First-principles data

## TaNb (space group Pm3̄m)
DFT-r2SCAN results
volume: 18.0 Å³/atom

## TaW2MoS8 (space group P1)
GFN1-xTB (tight binding) results
volume: 16.7 Å³/atom

## Al₂AsSb (space group P3m1)
DFT-PBEsol results
volume: 26.0 Å³/atom

## Mo₃B₂ (space group P4/mbm)
DFT-PBE results
volume: 11.5 Å³/atom

## In₃AlO₆ (space group R3)
DFT-PBEsol results
volume: 11.6 Å³/atom

## α-cristobalite SiO2 (space group P43212)
MACE-MPA-0 (machine-learned potential) results
volume: 15.5 Å³/atom
expt.: volume 14.35 Å³/atom (diffraction)

## α-HGaO2 (space group Pnma)
MACE-MPA-0 (machine-learned potential) results
volume: 8.5 Å³/atom
expt.: volume 8.19 Å³/atom (diffraction)

## In₄Ga₆ScAlN₁₂ (space group Cm)
MACE-MPA-0 (machine-learned potential) results
volume: 13.2 Å³/atom